Simulation summary

1. LiSi<sub>2</sub>N<sub>3</sub> (110) surface (space group Cmc2<sub>1</sub>), thickness t = 9.1 Å: LDA conduction band minimum below the vacuum level 2.21 eV
2. WMoC2 (space group P-6m2), (11-20) surface, 4.3 Å film: PBEsol DOS within ~0.2 eV of E<sub>F</sub> 0.697 states/eV per atom
3. α-cristobalite GeO<sub>2</sub>: HSE06 calculated VBM–CBM gap 5.12 eV [lab value: GeO2 (amorphous): optical gap 5.6 eV (absorption edge, fused glass)]
4. SnSi<sub>5</sub>C<sub>6</sub> (space group P3m1), neutral silicon-site vacancy (site 5 of 5), 36-atom host supercell: PBE (remark: doubtful: the moment doesn't fit the electron count, so bands are partly filled on this k-mesh) net spin magnetic moment per cell 1.125 μB, max. atomic spin moment m<sub>s</sub> 0.167 μB
5. BiSbSe<sub>3</sub> (space group R3m), freestanding sheet, 1 ML: PBE+D3 (remark: doubtful) conduction band minimum below the vacuum level 4.89 eV
6. CdZnSSe (space group R3m): PBEsol formation energy per atom -0.65 eV per atom
7. ordered W<sub>0.5</sub>Mo<sub>0.5</sub>Se<sub>2</sub> (space group Pmmn), freestanding sheet, 1 ML: HSE06@PBE ionisation energy 5.32 eV
8. chlorargyrite (AgCl), (001) face, thickness t = 22.2 Å: PBE0@PBE calculated VBM–CBM gap 3.20 eV [lab value: bulk AgCl (Fm-3m): band gap 3.0 eV]
9. MgZn<sub>5</sub>O<sub>6</sub> (space group P3m1), fluorine dopant on an oxygen site (site 2 of 6), 1 out of 18: PBE+D3(BJ) (remark: doubtful) calculated widest DOS gap near the Fermi level E<sub>F</sub> 0.705 eV
10. GaGe<sub>8</sub>Si<sub>3</sub> (space group P1), closely spaced dopants: GFN1-xTB (tight binding) energy change ΔE on forming the pair from isolated defects -0.424 eV
11. HfZrSn2S8 (space group Pm): rev-vdW-DF2 hole conductivity effective mass (directional harmonic mean) 0.616 m0
12. layered hexagonal AlN (11-20) surface, thickness t = 5.0 Å: r²SCAN+D3(BJ) calculated VBM–CBM gap 2.60 eV [lab value: bulk AlN (2H, P63mc): band gap 6.2 eV (300 K)]
13. In2PSb (space group R-3m): MACE-MPA-0 (machine-learned potential) cell volume per atom 25.0 Å^3/atom
14. InB<sub>2</sub>P<sub>3</sub> (100) surface (space group Imm2), thickness t = 6.8 Å: PBEsol ionisation energy 5.34 eV
15. GaAlNAs (11-20) surface (space group R3m), thickness t = 3.6 Å: PBEsol calculated VBM–CBM gap 2.11 eV
16. GeSi<sub>2</sub> (space group P3m1), neutral germanium-site vacancy (next to 4 Ge), 48-atom supercell, Ge-rich conditions: PBEsol (remark: doubtful) formation energy E<sub>f</sub> 2.09 eV
17. Ba<sub>2</sub>SrHfTi<sub>2</sub>O<sub>9</sub> (space group P3m1), neutral strontium self-interstitial, 30-atom supercell, elemental reference states: rSCAN (remark: doubtful: it includes the strain energy of another functional's geometry) formation energy E<sub>f</sub> 4.69 eV
18. NaAu2 (space group Fd-3m), neutral Au vacancy, 24-atom cell: PBE mean radial shift ⟨Δr⟩ of the defect's first neighbours (negative if inward) -0.039 Å, greatest distance moved by any host atom 0.041 Å
19. Ni4CoGd (space group Cmmm): PBEsol formation energy per atom -0.25 eV per atom
20. orthorhombic OsB<sub>2</sub>, neutral osmium-site vacancy, 24-atom host supercell: PBEsol mean radial shift ⟨Δr⟩ of the defect's first neighbours (negative if inward) -0.081 Å, greatest distance moved by any host atom 0.135 Å
21. PdSeS (001) surface (space group P2<sub>1</sub>/c), thickness t = 11.4 Å: PBEsol average nearest-neighbor distance ⟨d<sub>NN</sub>⟩ 2.272 Å, height difference between the highest and lowest nuclei in the film 9.781 Å, separation of the closest pair of atoms 2.071 Å
22. NaLiTaNbO6 (space group R3): PBEsol (remark: doubtful) hole conductivity effective mass (directional harmonic mean) 2.250 m0
23. Tl<sub>3</sub>AsSeS<sub>2</sub> (space group Cm): PW91 (remark: doubtful: it includes the strain energy of another functional's geometry) formation energy per atom -0.31 eV per atom
24. V<sub>2</sub>Si<sub>3</sub>C<sub>5</sub> (space group P3m1), neutral antisite carbon on the silicon sublattice (site 3 of 3), 40-atom supercell, elemental reference states: MACE-MPA-0 (machine-learned potential) formation energy E<sub>f</sub> 3.93 eV